When orthorhombic tungsten(IV) telluride (space group Pmn2_1) is calculated with r2SCAN+D3(BJ), the ΔE_f is -0.1 eV per atom. In the lab, it shows a formation enthalpy of -38 kJ/mol (single crystal, 298.15 K, fluorine combustion calorimetry).
When the (001) surface of cubic elemental iron (space group Fm-3m) (6.8 Å thick film) is calculated with MEAM (force field), the E_surf is 2.4 J/m². As measured, Fe (Im-3m) has a mean surface energy of 2.1 J/m² (generally measured just below the melting point).
When a sheet of GdYBr6 (space group C2) (2 layers) is calculated with PBE+D3(BJ), the VBM depth below vacuum is 7.4 eV.
We ran DFT-PBE on tetragonal TiRuNiAl (space group P4mm) and found that its electronic density of states near the Fermi level (within about 0.2 eV) is 0.370 states/eV per atom and its Fermi-surface average of v_F is 3.715 10⁵ m/s.
When monoclinic MnCoBi3Sb (space group Pm) is calculated with DFT-PBE, the average distance from Sb to its 4 nearest neighbors is 2.727 angstrom and the average distance from Bi to its 4 nearest neighbors is 2.822 angstrom.
When rhombohedral Ga5P3As2 (space group R3m) is calculated with DFT (r2SCAN), the calculated largest energy gap near the Fermi level is 1.585 eV and the calculated energy gap between occupied and unoccupied states is 1.585 eV. Experimentally, GaAs0.4P0.6 (alloy, F-43m) has a band gap of 2.1 eV (300 K).
When the (010) surface of orthorhombic ditantalum pentoxide (space group Cmmm) (6.6 Å thick film) is calculated with PET-OMat-S (machine-learned potential), the E_surf is 0.7 J/m².
When orthorhombic germanium(IV) selenide (space group Fdd2) is calculated with DFT-PBEsol, the calculated bandgap is 1.4 eV. Experiment gives GeSe2 (P21/c) a band gap of 2.74 eV (at an unstated temperature).
When a substitutional germanium impurity at the boron site (GeB) (site 2 of 2) in trigonal Al2BAs3 (space group P3m1) (sublattice concentration 1/6) is calculated with DFT (r2SCAN), the energy of substitution is -1.0 eV.
When monoclinic SnGeSi6O16 (space group C2/m) is calculated with DFT (r2SCAN), the harmonic average of the effective mass of holes over crystal directions is 1.294 m_0 and the alloy formation enthalpy from the C2/m parent compounds SnSi3O8 and GeSi3O8 is 12.83 meV atom⁻¹.
When monoclinic SnGeBi4Te8 (space group C2/m) is calculated with PW91, the conduction-band effective mass is 0.12 m_0.
When monoclinic Al2AsI (space group Cm) is calculated with rVV10, the V/N is 29 A^3/atom.